DFT results

With PET-OMat-S (machine-learned potential), we obtain for tetragonal AlScGaN₃ in I4mm a bulk elastic modulus of 210 GPa.
Calculations on hexagonal InB₇N₈ in P6̄m2 with r²SCAN+D3(BJ) yield a volume per atom of 11 Å³ per atom.
Calculations on orthorhombic Mn₂LiO₂F₃ in Cmcm with PBE+U yield a volume per atom of 12 Å³ per atom.
Calculations on tetragonal Nd₂SbO₂ in I4/mmm (under biaxial strain of +1% in the (110) plane) with DFT-PBE (remark: doubtful: the reference from which the result counts may be unsound) yield a strain energy of -51.24 meV per atom.
With PET-MAD-S 1.6+D3(BJ) (machine-learned potential), we obtain for trigonal Al₂GaAs₃ in P3m1 (under biaxial strain of -2.4% in the (0001) plane) a strain energy of 13.30 meV per atom and a mean in-plane stress σ∥ (positive = tensile) of -4.074 GPa.
With SevenNet-0 (machine-learned potential), we obtain for Co6PtNi in P4/mmm a bulk elastic modulus of 201 GPa.
Calculations on rhombohedral Cu₃Ni in R3̄m (under biaxial strain of -0.5% in the (0001) plane) with DFT (LDA) yield a calculated energy band gap of 0.0 eV. In the lab, unstrained Cu0.75Ni0.25 (alloy, Fm-3m) shows a band gap of 0 eV (metallic, no gap).
With HSE06@PBE, we obtain for tetragonal tantalum dioxyfluoride (TaO₂F) in P4/mmm ([001] axis strained uniaxially by -1.2%) a calculated minimum vertical band gap of 4.328 eV. Experiment gives unstrained TaO2F (perovskite-type with empty A site, Pm-3m) a band gap of 4.1 eV (powder, diffuse reflectance).
With DFT-PBE, we obtain for cubic Ag₃LiCl₄ in P4̄3m (remark: without LO-TO splitting) a highest Γ-point phonon frequency of 302 1/cm.
Calculations on rock-salt silver(I) chloride with DFT-PBEsol yield a calculated energy band gap of 0.7 eV. When it is measured, the band gap is 3.25 eV (NaCl structure, indirect, at low temperature).
Calculations on monoclinic Mo₂WS₆ in Cm with GFN1-xTB (tight binding) yield a volume per atom of 17 Å³ per atom.
Calculations on hexagonal FeLaGe in P6̄2m with DFT-PBEsol yield a volume per atom of 21 Å³ per atom.
Calculations on orthorhombic In₂BP₂As in Imm2 with PET-OMAD-S (machine-learned potential) yield a min. optical phonon freq. at Γ (imag. as negative) of 69.60 1/cm.
With GFN1-xTB (tight binding), we obtain for rhombohedral gallium(III) arsenide (GaAs) in R3̄m a volume per atom of 25 Å³ per atom. When GaAs (F-43m) is measured, the volume is 22.59 Å³/atom (diffraction).
With DFT-r2SCAN, we obtain for Th2Ag in I4/mcm (remark: doubtful) a DOS near EF (about ±0.2 eV) of 1.178 states/eV per atom.
Calculations on rhombohedral ZnCd₅S₆ in R3 (under biaxial strain of -2% in the (0001) plane) with Stillinger-Weber (force field) yield a strain energy of 8.257 meV per atom and a mean in-plane stress σ∥ (positive = tensile) of -2.830 GPa.